Computed values

TlMnAsI6 (P312), neutral As interstitial, 27-atom cell | DFT-r2SCAN | calculated widest gap near the Fermi level: 0.767 eV | calculated gap between filled and empty levels: 0.644 eV
KICl2 (R-3m) | DFT-r2SCAN | calculated widest gap near the Fermi level: 2.324 eV | calculated gap between filled and empty levels: 2.324 eV
IrTe6Br3 (R-3c) | DFT (LDA) | calculated widest gap near the Fermi level: 0.981 eV | calculated gap between filled and empty levels: 0.981 eV
MgZrN2 (Pnma), Li on the Mg site (Li_Mg), substituted fraction x = 1/8 | DFT-r2SCAN | calculated widest gap near the Fermi level: 1.980 eV | calculated gap between filled and empty levels: 0.000 eV
LiScAuAl (F-43m), Lu on the Sc site (Lu_Sc), substituted fraction x = 1/8 | DD-PBE0 | calculated widest gap near the Fermi level: 0.509 eV | calculated gap between filled and empty levels: 0.509 eV
chalcopyrite copper indium diselenide, Na on the In site (Na_In), substituted fraction x = 1/8 | DFT-HSE06 | calculated widest gap near the Fermi level: 0.744 eV | calculated gap between filled and empty levels: 0.000 eV; vs experiment: undoped CuInSe2 (tetragonal, I-42d): band gap = 1.01 eV (direct)
magnesium tetraboride (Pnma) | TM | calculated widest gap near the Fermi level: 0.318 eV | calculated gap between filled and empty levels: 0.318 eV
beryllium telluride (F-43m), Pd on the Be site (Pd_Be), substituted fraction x = 1/27 | r2SCAN+rVV10 | calculated widest gap near the Fermi level: 1.533 eV | calculated gap between filled and empty levels: 0.000 eV; vs experiment: undoped BeTe (F-43m): band gap = 2.8 eV
KCd2F5 (Immm), neutral interstitial H atom (H_i), 32 atoms/cell | DFT-r2SCAN | calculated widest gap near the Fermi level: 3.810 eV | calculated gap between filled and empty levels: 0.000 eV
Zn8S3Se3Te2 (P3m1) | DFT-HSE06 | calculated widest gap near the Fermi level: 1.302 eV | calculated gap between filled and empty levels: 1.302 eV
BaH4O3 (Pmc21), neutral O interstitial, 32-atom cell | HSEsol | calculated widest gap near the Fermi level: 5.674 eV | calculated gap between filled and empty levels: 5.674 eV
fergusonite lutetium tantalate (C2/c), Cd on the Ta site (Cd_Ta), 25% Cd-doped | DD-RSH-CAM | calculated widest gap near the Fermi level: 2.465 eV | calculated gap between filled and empty levels: 1.200 eV | net spin moment of the cell: 3 μB | largest spin moment on one atom: 0.762 μB
selenium disulfide (P1), Bi on the Se site (Bi_Se) (site 1 of 2), substituted fraction x = 1/12 | HSE03 | calculated widest gap near the Fermi level: 1.130 eV | calculated gap between filled and empty levels: 1.130 eV | net spin moment of the cell: 1 μB | largest spin moment on one atom: 0.327 μB
bismuth(III) oxide (Pbcn), Ge on the Bi site (Ge_Bi), 6.25% Ge-doped | DFT-HSE06 | calculated widest gap near the Fermi level: 2.748 eV | calculated gap between filled and empty levels: 0.000 eV; vs experiment: undoped Bi2O3 (α, monoclinic, P21/c): band gap = 2.8 eV
chalcopyrite magnesium silicon phosphide (I-42d) | DFT-HSE06 | calculated widest gap near the Fermi level: 1.987 eV | calculated gap between filled and empty levels: 1.987 eV; vs experiment: band gap = 2.34 eV (chalcopyrite, UV-vis-NIR transmittance)
CsNaMg2Sb2 (P4mm), neutral Sb vacancy (site 2 of 2), 24-atom cell | r2SCAN+D3(BJ)-ATM | calculated widest gap near the Fermi level: 0.693 eV | calculated gap between filled and empty levels: 0.000 eV
WMo3Se5Te3 (Pm), neutral Se antisite on the Te site (Se_Te) (site 3 of 3), 24 atoms/cell | DFT-HSE06 | calculated widest gap near the Fermi level: 1.254 eV | calculated gap between filled and empty levels: 1.254 eV
BaCu2O2 (I41/amd) | DD-r2SCANH | calculated widest gap near the Fermi level: 2.958 eV | calculated gap between filled and empty levels: 2.958 eV
BZO (I4/mcm), Si on the O site (Si_O) (4-fold site), substituted fraction x = 1/24 | DFT-r2SCAN | calculated widest gap near the Fermi level: 1.269 eV | calculated gap between filled and empty levels: 1.008 eV; vs experiment: undoped BaZrO3 (perovskite, Pm-3m): band gap = 5.0 eV (powder, optical spectroscopy)
Y3SbO7 (Cmcm), Hf on the Y site (Hf_Y) (8-fold site), substituted fraction x = 1/12 | MS-PBEl | calculated widest gap near the Fermi level: 2.872 eV | calculated gap between filled and empty levels: 0.000 eV
Mg2Zn3SSe4 (Imm2) | DFT-HSE06 | calculated widest gap near the Fermi level: 2.797 eV | calculated gap between filled and empty levels: 2.797 eV
β-TaNO (P21/c), In substituting for Ta, 1 in 8 | PBE0 (remark: doubtful: the moment doesn't fit the electron count, so bands are partly filled on this k-mesh) | calculated widest gap near the Fermi level: 1.480 eV | calculated gap between filled and empty levels: 0.000 eV | net spin moment of the cell: 1.75 μB | largest spin moment on one atom: 0.433 μB; vs experiment: undoped TaNO (P21/c): band gap = 2.4 eV (powder, diffuse reflectance)
Cd2Hg2SeTe3 (Amm2), Sb on the Te site (Sb_Te) (site 2 of 2), substituted fraction x = 1/12 | DFT-HSE06 (remark: doubtful: a missing or small moment may come from starting with too little spin, or none) | calculated widest gap near the Fermi level: 0.282 eV | calculated gap between filled and empty levels: 0.000 eV
Cs2GeSe4 (P-1) | DD-RSH-CAM | calculated widest gap near the Fermi level: 3.541 eV | calculated gap between filled and empty levels: 3.541 eV